{"formula": "V2MoSeTe5", "sg": "Cm, no. 8", "xc": "vdW-DF-cx", "density of states within about 0.2 eV of the Fermi energy [states/eV per atom]": 0.691, "spin polarisation near the Fermi level [%]": -37.77, "maximum site-projected spin moment [Bohr magnetons]": 0.778}
{"formula": "Ti8Cd", "sg": "I4/mmm, no. 139", "xc": "PBEsol", "remark": "doubtful: the average over energy may be far from the value at the Fermi level itself, and can even change the other way", "density of states within about 0.2 eV of the Fermi energy [states/eV per atom]": 1.333}
{"formula": "HfTe", "sg": "P4/nmm, no. 129", "xc": "optPBE-vdW", "density of states within about 0.2 eV of the Fermi energy [states/eV per atom]": 0.686, "average electron speed at the Fermi level [10⁵ m/s]": 2.968}
{"formula": "TiCo2Sn", "sg": "P4/mmm", "case": "-1% biaxial strain in the (001) plane", "xc": "LDA", "density of states within about 0.2 eV of the Fermi energy [states/eV per atom]": 1.006, "average electron speed at the Fermi level [10⁵ m/s]": 1.855, "spin polarisation near the Fermi level [%]": -23.70, "maximum site-projected spin moment [Bohr magnetons]": 0.599, "experiment": "unstrained TiCo2Sn (Fm-3m): ordered moment 1.03 μB (for Co, Moment per Co)"}
{"formula": "BaPd2Ga", "sg": "R-3m, no. 166", "xc": "MS2", "density of states within about 0.2 eV of the Fermi energy [states/eV per atom]": 0.482, "average electron speed at the Fermi level [10⁵ m/s]": 5.110}
{"formula": "Pd3In4", "sg": "R-3m, no. 166", "xc": "optB88-vdW", "density of states within about 0.2 eV of the Fermi energy [states/eV per atom]": 0.409}
{"formula": "WMn4", "sg": "I4/m", "xc": "r2SCAN", "remark": "doubtful", "density of states within about 0.2 eV of the Fermi energy [states/eV per atom]": 0.968}
{"formula": "Ce2O3", "sg": "P-3m1", "case": "-4.5% biaxial strain in the (11-20) plane", "xc": "MS-PBEl", "density of states within about 0.2 eV of the Fermi energy [states/eV per atom]": 1.278, "spin polarisation near the Fermi level [%]": 99.97, "maximum site-projected spin moment [Bohr magnetons]": 0.872}